Simulation summary

According to GGA-PBEsol, WSnO4 (100) (Cmmm, no. 65) (slab thickness = 3.4 Å) has an average nearest-neighbour interatomic distance of 1.967 Å, a slab thickness between the outermost nuclei of 2.655 Å and a shortest interatomic distance d_min of 1.927 Å.
According to GGA-PBE, BC8 silicon has a length of lattice vector a of 6.661 Å, a mass density of 2.525 g/cc, an average nearest-neighbour interatomic distance of 2.334 Å and a smallest separation between two non-hydrogen atoms of 2.334 Å. In experiments on it, a = 6.636 Å (powder) and the density is 2.559 g/cm³ (Si-III (gamma), cubic, metastable, after pressure release).
At the PET-OMAD-S (machine-learned potential) level, Sb substituting for Si (site 3 of 3) in Pt4GeSi3 (Pm) (1 in 12) shows a substitutional energy of 1.16 eV.
At the GGA-PBEsol level, TaWMo (P3m1, no. 156) shows a DOS within ~0.4 eV of E_F of 0.496 states/eV per atom.
At the GGA-PBE level, Co2CSe (100) (Pmn2_1, no. 31) (slab thickness = 5.6 Å) shows a workfunction of 4.99 eV.
At the optB88-vdW level, an atomically thin sheet of beta-gallium(II) sulfide (thickness of 2 layers) shows an E_vac − E_CBM of 3.89 eV.
At the RPBE level, NaCl-type yttrium bismuthide shows a DOS within ~0.2 eV of E_F of 0.147 states/eV per atom.
According to PET-MAD-S 1.6 (machine-learned potential), a neutral vacant nitrogen site (VN) in rock-salt scandium nitride (supercell size: 32 atoms, chemical potential limit: N-rich) has a ΔE_f of 4.47 eV.
According to GFN1-xTB (tight binding), a neutral vacant carbon site (VC) in CSi7 (P-4m2, no. 115) (32-atom simulation cell) has a DOS within ~0.4 eV of E_F of 0.173 states/eV per atom.
At the SevenNet-l3i5 (machine-learned potential) level, bismuth incorporated on the selenium sublattice (BiSe) in silver selenide (P2_12_12_1, no. 19) (site fraction 1/8) shows a substitutional energy of 0.64 eV.
At the LDA level, TiMoS2Te2 (P-6m2, no. 187) (remark: doubtful) shows a DOS within ~0.4 eV of E_F of 0.585 states/eV per atom.
According to GGA-PBEsol, oxygen incorporated on the nitrogen sublattice (ON) (site 6 of 6) in Ga5AlN6 (P3m1, no. 156) (x_O = 5.56%) has a length of lattice vector a of 3.179 Å, a unit-cell edge length c of 15.55 Å, an average nearest-neighbor distance at the 4-coordinate dopant site of 2.018 Å and a volume change per atom of 1.174 %.
According to GGA-PBE, TiTaCN (R3m, no. 160) has a DOS within ~0.4 eV of E_F of 0.324 states/eV per atom.
According to SevenNet-l3i5 (machine-learned potential), Cd4SSe3 (010) (Cm, no. 8) (slab thickness = 8.7 Å) has a surface energy γ of 0.25 J/m².
At the GGA-PBE level, indium phosphide (I-4m2, no. 119) (at a (001) biaxial strain of -1.5%) shows a computed widest gap in the density of states around E_F of 0.497 eV and a computed energy separation between the highest filled and lowest empty states of 0.497 eV. When unstrained InP (phase not stated) is measured, the band gap is 1.34 eV (ion-implanted).
According to GGA-PBEsol, Ta2Nb2MoWP6 (Amm2, no. 38) has a ΔE_f of -0.91 eV per atom.